First-principles data

1. tetragonal Hf2Nb2Zn [I4/mmm]: r2SCAN meta-GGA phonon-limited in-plane resistivity ρab at 300 K 29.70 uOhm cm, phonon contribution to the c-axis resistivity at 300 K 85.88 uOhm cm, electron-phonon interaction constant lambda 0.921, 300 K electron mean free path 2.440 nm
2. tetragonal Ba2GaO3Cl [P4/nmm]: MACE-MPA-0 (machine-learned potential) mean atomic volume 19 A^3/atom
3. chalcopyrite CuGaSe2 [I-42d], (100)-plane biaxial strain: -0.5%: HISS calculated band-gap energy 2.0 eV [experiment: unstrained CuGaSe2 (chalcopyrite, I-42d): band gap 1.71 eV]
4. cubic Li2O [Fm-3m]: PET-OMAD-S (machine-learned potential) (remark: without LO-TO splitting) maximum zone-center phonon frequency (no LO-TO splitting) 536 1/cm [experiment: highest zone-centre phonon 520 cm⁻¹ (antifluorite, powder, Raman spectroscopy)]
5. AgBO2 [C2/m]: r2SCAN+rVV10 shortest interatomic distance involving Ag 2.162 Å
6. hexagonal ZrPdSn [P6_3mc]: DFT (PBEsol) (remark: without LO-TO splitting) maximum zone-center phonon frequency (no LO-TO splitting) 208 1/cm
7. In2Ga2PSb3 [P3m1], +1.6% uniaxial strain along [0001]: DFT (PBEsol) calculated band-gap energy 0.0 eV
8. cubic MoRu [Pm-3m]: MS0 N(E) within ~0.2 eV of EF 1.312 states/eV per atom, mean Fermi velocity ⟨vF⟩ 4.688 10⁵ m/s, DOS spin polarization near EF 23.91 %, highest spin magnetic moment among all atomic sites 0.563 μB
9. monoclinic SnGeSeTe [P2_1/m], uniaxial [010] strain of +1%: r2SCAN+rVV10 strain energy Es 0.432 meV atom⁻¹, uniaxial stress (tension positive) 0.514 GPa
10. MoVC [P21/m]: PET-OMat-S (machine-learned potential) (remark: without LO-TO splitting) maximum zone-center phonon frequency (no LO-TO splitting) 695 1/cm
11. tetragonal MnIr3 [P4/mmm], (110)-plane biaxial strain: +2.25%: DFT-LDA (remark: not the ground state) calculated band-gap energy 0.0 eV
12. K2SrSnTe4 [I-42m], -1.5% uniaxial strain along [100]: DFT-LDA calculated direct gap Eg,dir 0.692 eV
13. monoclinic Sr2Sb2O2S3 [C2/m], +2.4% biaxial (001) strain at constant perpendicular cell length: HSE06 hybrid DFT calculated direct gap Eg,dir 1.711 eV [experiment: unstrained Sr2Sb2O2S3 (P21/c): band gap 2.44 eV (powder, diffuse reflectance)]
14. CsNa2Au3Bi2 [R-3m]: AM05 mean atomic volume 29 A^3/atom
15. Li3NbO4 [I4/mmm], at 6 GPa: r2SCAN meta-GGA mean atomic volume 8 A^3/atom [experiment: Li3NbO4 (C2/m) at ambient pressure: volume 9.39 Å³/atom (20 K, diffraction)]
16. tetragonal CuAu2Zn [P4mm]: DFT (PBEsol) frequency of the lowest Γ-point optical mode (negative values denote imaginary frequencies) 80.50 1/cm
17. HfCu2 [P6/mmm], +1.5% biaxial strain in the (0001) plane: HSEsol calculated band-gap energy 0.0 eV
18. monoclinic KNa2PO3S [Cm], (001)-plane biaxial strain: -0.5%: MACE-MPA-0 (machine-learned potential) mean atomic volume 17 A^3/atom
19. ScNi4Cd [F-43m]: r2SCAN meta-GGA electron-phonon interaction constant lambda 0.146, 300 K electron mean free path 10.48 nm
20. orthorhombic InGaS3 [Cmc2_1]: PET-OMAD-S+D3(BJ) (machine-learned potential) mean atomic volume 21 A^3/atom
21. trigonal In3Bi2 [P-3m1]: r2SCAN meta-GGA frequency of the lowest Γ-point optical mode (negative values denote imaginary frequencies) 39.30 1/cm
22. monoclinic CaCd4Se4Te [Cm]: HSE06 hybrid DFT calculated band-gap energy 0.7 eV
23. monoclinic Rb2CsKAg4S4 [C2/m]: DFT (PBEsol) transverse sound velocity vt of the polycrystalline aggregate 2.009 km s⁻¹, elastic-constant Debye temperature TD 224.0 K
24. HfSn4S6Se4 [P3m1], -1.5% biaxial strain in the (0001) plane: r2SCAN+D3(BJ) mean atomic volume 24 A^3/atom